Calculated properties

Q: What does DFT (PBEsol) give for LuRbTe₂ (I4/mcm, tetragonal)?
A: The calculated density is 5.795 g/cm3, the average nearest-neighbor distance is 3.116 Å, the cell parameter a is 8.792 Å, the length of lattice vector c is 7.646 Å and the average of the 14 shortest interatomic distances from the Rb site is 3.954 Å.

Task: estimate the SevenNet-l3i5 (machine-learned potential) result for PdRu₂Si₃ (P4mm, tetragonal).
Answer: lowest ω_opt(Γ) (< 0 if imaginary) 51.70 cm-1

Q: What does r2SCAN meta-GGA give for hexagonal TaB₂?
A: The lowest ω_opt(Γ) (< 0 if imaginary) is 408.4 cm-1.

Q: What does DFT (PBEsol) give for Zr₂N₂O (Pnma, orthorhombic)?
A: The enthalpy of formation is -2.2 eV/atom.

Task: estimate the MACE-MPA-0 (machine-learned potential) result for TiRuIr2O8 (Pmmm) (remark: without LO-TO splitting).
Answer: highest phonon wavenumber at q = 0 (without LO–TO splitting) 674 cm-1

Q: What does PET-MAD-S 1.6 (machine-learned potential) give for Li₂BiAsF₁₂ (P1̄, triclinic)?
A: The mean atomic volume is 13 Å3/atom.

Task: estimate the DFT (PBE) result for GaAlN₂ (P3m1, trigonal) (uniaxial strain ∥ [11̄00]: -1.5%) (remark: without LO-TO splitting).
Answer: highest phonon wavenumber at q = 0 (without LO–TO splitting) 702 cm-1

Q: What does vdW-DF-cx give for HfSnS₄ (P3̄m1, trigonal) ((0001)-plane biaxial strain: +2.4%, cell clamped out of plane)?
A: The strain energy per atom is 12.62 meV/atom and the average in-plane stress (tensile positive) is 3.594 GPa.

Q: What does DFT (PBEsol) give for LiNiP₂O₇ (C2, monoclinic) ((100) biaxial strain, ε = +1.6%)?
A: The magnetic moment per atom is 0.1 μ_B/atom.

Task: estimate the DFT-LDA result for HfPtSe₄ (P2₁/m, monoclinic).
Answer: enthalpy of formation -0.8 eV/atom

Q: What does PBE+U give for Hf₂ZrNbO₈ (Pmm2, orthorhombic) (remark: doubtful)?
A: The mean density of states in a window of roughly ±0.4 eV centred on EF is 0.257 states/eV per atom.

Task: estimate the rev-vdW-DF2 result for Ge₂As₂Te₅ (P3̄m1, trigonal).
Answer: mean atomic volume 28 Å3/atom

Task: estimate the PBE+D3(BJ) result for W₂SeTe₃ (P3m1, trigonal) (6 GPa).
Answer: mean atomic volume 21 Å3/atom

Q: What does DFT (PBE) give for CuBiO₂ (R3̄m, rhombohedral)?
A: The mean atomic volume is 14 Å3/atom.

Q: What does GFN1-xTB (tight binding) give for B4N3P (Cm) (+1.2% shear strain between [010] and [100])?
A: The directional harmonic mean hole mass ⟨1/mh*⟩⁻¹ is 0.545 m_0, the strain energy per atom is 0.681 meV/atom and the stress in shear is 2.447 GPa.

Task: estimate the r2SCAN meta-GGA result for InGa₃Al₂As₆ (P3m1, trigonal) ((112̄0) biaxial strain, ε = -1%).
Answer: CBM effective mass 0.12 m_0

Task: estimate the WC result for TaVN₂ (P6̄m2, hexagonal) ((101̄0) biaxial strain, ε = -2.4%).
Answer: calculated Eg 0.0 eV

Q: What does mBJ give for LiGaO2 (Pna21) (+1% biaxial strain in the (010) plane)?
A: The calculated Eg is 5.3 eV.
Experimentally, unstrained LiGaO2 (Pna21) has a band gap of 5.6 eV (powder, optical band gap).

Task: estimate the PET-OMat-S (machine-learned potential) result for Zr₂TiMoSi₈ (P2, monoclinic) (uniaxial strain ∥ [100]: +1%).
Answer: mean atomic volume 15 Å3/atom

Task: estimate the r2SCAN meta-GGA result for In₂GaAsSb₂ (Pmn2₁, orthorhombic) (uniaxial strain ∥ [100]: -1.2%).
Answer: mean atomic volume 31 Å3/atom

Task: estimate the PET-MAD-S 1.6 (machine-learned potential) result for B1 ScSe.
Answer: mean atomic volume 20 Å3/atom
When it is measured, the volume is 20.09 Å³/atom (diffraction).

Task: estimate the DFT (PBEsol) result for InAlN₂ (P3m1, trigonal) (uniaxial strain ∥ [0001]: -1.5%).
Answer: directional harmonic mean hole mass ⟨1/mh*⟩⁻¹ 0.440 m_0, strain energy per atom 2.242 meV/atom and uniaxial tensile stress (negative in compression) -3.683 GPa

Task: estimate the HSE06@PBE result for a sheet of HfZrO4 (-1% uniaxial strain in its plane, at right angles to a shortest lattice vector).
Answer: calculated minimum direct band gap 6.710 eV

Q: What does rigid-ion Morse (force field) give for MgZn₆O₇ (C2/m, monoclinic)?
A: The lowest ω_opt(Γ) (< 0 if imaginary) is 143.2 cm-1.

Q: What does LAK give for Hf8O13 (R-3)?
A: The calculated Eg is 0.9 eV.

Task: estimate the GW (G0W0@PBEsol) result for GaAlO₃ (R3m, rhombohedral).
Answer: calculated minimum direct band gap 3.899 eV
In experiments on GaAlO3 (alloy, R-3c), the band gap is 6.45 eV (film, XPS energy-loss onset).

Q: What does PET-OMat-S (machine-learned potential) give for MnFeNi₆ (P4/mmm, tetragonal)?
A: The bulk modulus K is 172 GPa.

Task: estimate the optB88-vdW result for NbP (I4₁md, tetragonal).
Answer: lowest ω_opt(Γ) (< 0 if imaginary) 174.6 cm-1

Q: What does DFT (PBE) give for CaCdHg6S8 (P-42m) (at 2 GPa)?
A: The volumetric strain is -3.674 %.

Task: estimate the PBE+D3(BJ) result for β-InSe ((0001) biaxial strain, ε = +0.8%) (remark: without LO-TO splitting).
Answer: highest phonon wavenumber at q = 0 (without LO–TO splitting) 220 cm-1
Experimentally, unstrained InSe (P63/mmc) has a highest zone-centre phonon of 227 cm⁻¹ (micro-Raman at room temperature).

Task: estimate the r2SCAN meta-GGA result for LuCrO₃ (Pnma, orthorhombic) ((001) biaxial strain, ε = +3%) (remark: not the ground state).
Answer: magnetic moment per atom 0.6 μ_B/atom

Task: estimate the MACE-MPA-0+D3(BJ) (machine-learned potential) result for Ga5As3Sb2 (R3m).
Answer: mean atomic volume 25 Å3/atom